Ba$_6$NO$_3$F$_2$(010) slab [C2/m], 11.7 Å thick / r²SCAN+D3(BJ)-ATM / density of states within about 0.2 eV of the Fermi level 0.313 states/eV per atom
AlZn$_2$AgLa$_4$(10$\bar{1}$0) slab [R$\bar{3}$m], 4.6 Å thick / r²SCAN+SOC / density of states within about 0.2 eV of the Fermi level 1.147 states/eV per atom
Mo3Al8 [C2/m], (100) surface, 9.0 Å film / HSEsol / density of states within about 0.2 eV of the Fermi level 0.349 states/eV per atom
BiNb$_5$(100) slab [Cmmm], 6.9 Å thick / HSE (remark: doubtful) / density of states within about 0.2 eV of the Fermi level 0.696 states/eV per atom
W$_4$Nb$_5$ [I4/mmm] / r²SCAN+SOC / density of states within about 0.2 eV of the Fermi level 0.750 states/eV per atom
ZnIr$_2$V(110) slab [P4/mmm], 5.9 Å thick / HSE (remark: doubtful) / density of states within about 0.2 eV of the Fermi level 0.565 states/eV per atom
CoTi$_4$Zr(110) slab [P4/mmm], 8.4 Å thick / r²SCAN (remark: doubtful) / density of states within about 0.2 eV of the Fermi level 0.920 states/eV per atom / spin polarisation near the Fermi level 5.13 % / largest spin moment on one atom 1.367 μB
Y$_3$Sb$_2$Se [P$\bar{3}$m1] / N12 / density of states within about 0.2 eV of the Fermi level 0.334 states/eV per atom
BiAu(10$\bar{1}$0) slab [P6$_3$/mmc], 4.0 Å thick / HSEsol / density of states within about 0.2 eV of the Fermi level 0.215 states/eV per atom
Mo$_4$W$_5$, (100) surface slab, about 9 Å thick, with cobalt in place of the outermost tungsten / HSEsol+SOC / density of states within about 0.2 eV of the Fermi level 0.581 states/eV per atom
BiZrHfSb [P$\bar{3}$m1] / GGA-PBEsol / density of states within about 0.2 eV of the Fermi level 0.331 states/eV per atom / shear modulus (Hill average) 43.12 GPa / Young's modulus (Hill average) 112.8 GPa / elastic constant C11 126.2 GPa / elastic constant C12 77.60 GPa / elastic constant C13 85.00 GPa
CoMo$_2$B$_2$(100) slab [Immm], 6.3 Å thick / HSE / density of states within about 0.2 eV of the Fermi level 0.360 states/eV per atom
Co2Pd2Ni5, (100) film, about 10 Å thick (on the ordered crystal's own axes), with Fe for the outermost Co / HSE / density of states within about 0.2 eV of the Fermi level 0.253 states/eV per atom / spin polarisation near the Fermi level -16.00 % / largest spin moment on one atom 3.474 μB
In$_6$Pd$_4$Sr(100) slab [I$\bar{4}$2m], 10.5 Å thick / r²SCAN / density of states within about 0.2 eV of the Fermi level 0.547 states/eV per atom
Pd$_2$YSi(10$\bar{1}$0) slab [P6$_3$/mmc], 7.3 Å thick / HSE / density of states within about 0.2 eV of the Fermi level 0.591 states/eV per atom
Ni$_2$Pt, (010) surface slab, about 11 Å thick, with cobalt in place of the outermost nickel / GGA-PBEsol / density of states within about 0.2 eV of the Fermi level 1.484 states/eV per atom / spin polarisation near the Fermi level -66.40 % / largest spin moment on one atom 2.024 μB
Fe$_4$YbGe$_2$(100) slab [P4$_2$/mnm], 7.1 Å thick / GGA-PBEsol (remark: doubtful: the average over energy may be far from the value at the Fermi level itself, and can even change the other way) / density of states within about 0.2 eV of the Fermi level 1.553 states/eV per atom
Rh2Si [Pnma], (100) surface, 10.7 Å film / r²SCAN+rVV10 / density of states within about 0.2 eV of the Fermi level 0.731 states/eV per atom
NaCl-type neptunium monoselenide / LDA / density of states within about 0.2 eV of the Fermi level 3.917 states/eV per atom / mean Fermi velocity 0.905 10⁵ m/s / spin polarisation near the Fermi level 84.32 % / largest spin moment on one atom 3.546 μB [experiment: ordered moment = 1.3 μB (for Np)]
Bi$_2$In$_3$Ca(001) slab [C2/c], 4.5 Å thick / r²SCAN / density of states within about 0.2 eV of the Fermi level 0.435 states/eV per atom
Ca2NiCuSn4 [Amm2], (010) surface, 10.9 Å film / HSE / density of states within about 0.2 eV of the Fermi level 0.338 states/eV per atom
Ga$_2$Ni$_4$La$_2$Ca(010) slab [C2/m], 8.3 Å thick / r²SCAN / density of states within about 0.2 eV of the Fermi level 0.803 states/eV per atom
Ta5Ru [Cmmm], (010) surface, 20.5 Å film / vdW-DF2 / density of states within about 0.2 eV of the Fermi level 0.892 states/eV per atom
Zn$_2$Pd$_8$Pt(100) slab [C2/m], 20.1 Å thick / r²SCAN / density of states within about 0.2 eV of the Fermi level 1.091 states/eV per atom
InV$_4$C$_2$As [P$\bar{6}$m2] / r²SCAN / density of states within about 0.2 eV of the Fermi level 0.614 states/eV per atom
CaPdAuGa2, (100) film, about 8 Å thick (on the ordered crystal's own axes), with Cd for the outermost Au / WC / density of states within about 0.2 eV of the Fermi level 0.558 states/eV per atom
CoLaBN(100) slab [P4/nmm], 12.9 Å thick / HSEsol+SOC / density of states within about 0.2 eV of the Fermi level 0.188 states/eV per atom
Co$_5$Nb [Cmmm] / HSE / density of states within about 0.2 eV of the Fermi level 0.329 states/eV per atom / spin polarisation near the Fermi level 24.01 % / largest spin moment on one atom 1.796 μB
NiSr$_2$H$_5$(100) slab [I4mm], 10.3 Å thick / r²SCAN / density of states within about 0.2 eV of the Fermi level 0.357 states/eV per atom
Cu$_4$Ni$_2$Y, (101) surface slab, thickness t ≈ 8 Å (ordered-cell indices) / rev-vdW-DF2 / density of states within about 0.2 eV of the Fermi level 0.644 states/eV per atom
BiTeS2O [P4/nmm] / GGA-PBEsol / density of states within about 0.2 eV of the Fermi level 0.178 states/eV per atom / shear modulus (Hill average) 28.00 GPa / Young's modulus (Hill average) 75.01 GPa / elastic constant C11 131.3 GPa / elastic constant C12 96.51 GPa / elastic constant C13 36.04 GPa
Mo$_8$WTa$_3$(001) slab [Immm], 14.3 Å thick / GGA-PBEsol / density of states within about 0.2 eV of the Fermi level 0.726 states/eV per atom